Calculated properties

Formula, Symmetry, System, lab value, Theory, Remark, Result
BaAg₂O₂, "I4₁/amd, tetragonal", interstitial O (Oᵢ), -, r2SCAN with HSE06 band edges, further charges may be stable, (0/-1) acceptor level above the valence band 1.67 eV; (0/-1) acceptor level below the conduction band 1.39 eV; (-1/-2) double acceptor level above the valence band 1.85 eV; (-1/-2) double acceptor level below the conduction band 1.21 eV
InLaO3, Ia-3, random alloy, -, HSE06, "The cell didn't keep the structure that is given, since its atoms moved up to 0.9 Å from their sites, so its values are those of a distorted form", computed band gap 3.44 eV
LaIrIn, P-62m, "neutral Ir vacancy, site 2d at 1/3 2/3 0.5, Ir-rich", -, r²SCAN, -, formation energy without structural relaxation 1.24 eV; Δμ_tot 0.0 μ_B
SrAg₅, "P6/mmm, hexagonal", "(10-11) face, terminated by half a plane of Ag over Ag and Ag and, on the other side, terminated by half a plane of Ag over SrAg₂", -, r²SCAN, -, mean surface energy γ 0.88 J/m²; mean tensile surface stress τ (in-plane average) 0.7 N/m
alpha-AgGaO2, R-3m, Ag vacancy, -, HSE06, -, (0/-1) acceptor level above the valence band 0.09 eV; (0/-1) acceptor level below the conduction band 1.93 eV
B2 WMo, Pm-3m, -, -, r²SCAN, -, computed E_gap with SO coupling 0.00 eV
BiCuP₂Se₆, "R-3, rhombohedral", -, -, r2SCAN+rVV10, -, energy of exfoliation 17.4 meV/Å^2; exfoliation energy 65 meV/atom; vacuum level shift ΔE_vac across the layer 0.29 eV
Ga₂TeSe₂, "I4₁md, tetragonal", "F incorporated on the Te sublattice (F_Te), at the chemical potential limit most favorable to the defect", -, r2SCAN+rVV10 with HSE06 band edges, -, defect formation energy at the valence band maximum (q = +1) 0.90 eV; defect formation energy at the valence band maximum (q = 0) 1.99 eV; defect formation energy at the valence band maximum (q = -1) 3.30 eV
SiC, -, "migration of the Cl interstitial, 4H, q=-1", -, CCSD(T) embedded in RPA+, this method missed its lab check, E_mig (within the (0 0 1) plane) 1.22 eV
Li₂Mg₂(SO₄)₃, "Pbcn, orthorhombic", "Mg vacancy (V_Mg), at the chemical potential limit most favorable to the defect", -, r2SCAN with HSE06 band edges, -, defect formation energy at the valence band maximum (q = +2) 3.29 eV; defect formation energy at the valence band maximum (q = -1) 4.28 eV; defect formation energy at the valence band maximum (q = -2) 7.45 eV
zinc-blende GaP, -, phosphorus–gallium divacancy (V_P–V_Ga), -, r²SCAN, v_Ga can rearrange into a lower defect; v_P can rearrange into a lower defect, Eb (> 0 is attractive) for (V_Ga–V_P)•• from V_Ga× + V_P•• 2.03 eV; Eb (> 0 is attractive) for (V_Ga–V_P)• from V_Ga× + V_P• 1.98 eV; Eb (> 0 is attractive) for (V_Ga–V_P)× from V_Ga′ + V_P• 2.17 eV; Eb (> 0 is attractive) for (V_Ga–V_P)′′ from V_Ga′′′ + V_P• 2.29 eV; Eb (> 0 is attractive) for (V_Ga–V_P)′′′ from V_Ga′′ + V_P′ 1.48 eV
Sr2MnO3Cl, P4/nmm, "(001) surface, ending in Cl over Sr", -, r²SCAN, -, "shift of the outer Cl atoms toward the vacuum, relative to the slab midplane 0.04 Å"
Y₅Ge₃C, "P6₃/mcm, hexagonal", "(10-12) face, terminated by half a plane of C over Ge", -, r²SCAN, -, directionally averaged tensile surface stress -0.5 N/m
K₂MgH₄, "I4/mmm, tetragonal", Cu incorporated on the Mg sublattice (Cu_Mg), -, r2SCAN with HSE06 band edges, further charges may be stable, number of unpaired electrons in the +3 charge state 0.00; number of unpaired electrons in the +2 charge state 1; number of unpaired electrons in the +1 charge state 0.00; number of unpaired electrons in the 0 charge state 1; number of unpaired electrons in the -1 charge state 0.00
LiTaO₃, "R3c, rhombohedral", "migration of the Ca interstitial, rhombohedral, q=+2", -, r²SCAN, "In r2SCAN the search met a form with two or more host atoms on other elements' sites, 3.2 eV under the path's top", energy barrier for three-dimensional migration 4.59 eV
MnAl, "Pmma, orthorhombic", "(001) face, terminated by Al over 2 Mn", -, r²SCAN, -, work function Φ 4.66 eV
ordered SnSe₀.₇₅S₀.₂₅, "Pm, monoclinic", -, "SnSe0.75S0.25 (alloy, Pnma): band gap = 0.99 eV (77 K)", r2SCAN+rVV10, -, computed smallest direct gap 1.16 eV; computed E_gap with SO coupling 0.80 eV
SmMoO₄F, "P2₁/c, monoclinic", "(001) face, terminated by O over F (out of OF), O (out of OF) and Mo", -, r²SCAN, 4f levels left out, computed surface gap 4.08 eV
CaTe2O5, P21/c, "Ca on Te's site, site 4e at 0.35 0.14 0.49", -, r2SCAN with HSE06 band edges, further charges may be stable, (-1/-2) double acceptor level above the valence band 2.04 eV; (-1/-2) double acceptor level below the conduction band 2.68 eV
Nb₂Mn₃Ni, "P6₃/mmc, hexagonal", "(0001) face, terminated by Ni over Nb", -, r²SCAN, -, work function Φ 3.65 eV
Bi0.75Sc0.25FeO3, R3c, random alloy, -, r2SCAN+U, -, atomic volume 12.0 Å^3/atom
zinc-blende InP, "F-43m, cubic", "C in an interstitial position (Cᵢ), at the chemical potential limit most favorable to the defect", -, r2SCAN+rVV10 with HSE06 band edges, -, defect formation energy at mid-gap 4.56 eV
GdNiGe₃, "Cmmm, orthorhombic", "(131) face, terminated by NiGe₃ over 2 Gd", -, r²SCAN, -, directionally averaged tensile surface stress -0.1 N/m
YBO3, Cmcm, "(100) surface, ending in O over B, from the bulk band edges", -, HSE06, -, ionization energy 7.25 eV
pyrite-type SiAs₂, -, "(201) face, terminated by As over As", -, r²SCAN, -, directionally averaged tensile surface stress 0.6 N/m
luzonite-type In₀.₂₅Ga₀.₇₅As, -, "vanadium incorporated on the Ga sublattice, at the chemical potential limit most favorable to the defect", -, r2SCAN+rVV10 with HSE06 band edges, -, defect formation energy at the valence band maximum (q = +2) 2.15 eV; defect formation energy at the valence band maximum (q = +1) 1.49 eV; defect formation energy at the valence band maximum (q = 0) 1.32 eV; defect formation energy at the valence band maximum (q = -1) 2.43 eV
La4Zr3O12, P-1, "(010) surface, ending in O over ZrO", -, r²SCAN, -, "shift of the outer O atoms toward the vacuum, relative to the slab midplane -0.01 Å"
BaSrGa₂Si₂, "P-3m1, trigonal", "(01-12) face, terminated by Ga over Si", -, r²SCAN, -, surface energy per unit area 0.63 J/m²
Ag₃SeF₂, "Immm, orthorhombic", "(010) face, terminated by Ag₃SeF₂ over Ag₃SeF₂", -, r²SCAN, -, work function Φ 5.32 eV
Sb₃TeI₄Cl₃, "P3m1, trigonal", -, -, r2SCAN+rVV10, -, ΔE_hull 52 meV/atom; atomization energy per atom 2.43 eV/atom; ρ_calc 4.53 g/cm^3; formation enthalpy with spin-orbit coupling -0.540 eV/atom
CrN₂, "P6₃/mmc, hexagonal", "(0001) face, terminated by N over Cr", -, r²SCAN, -, work function Φ 6.90 eV
BiOSe, "I4/mmm, tetragonal", "(103) face, terminated by half a plane of Bi over OSe", -, r²SCAN, -, surface energy per unit area 0.52 J/m²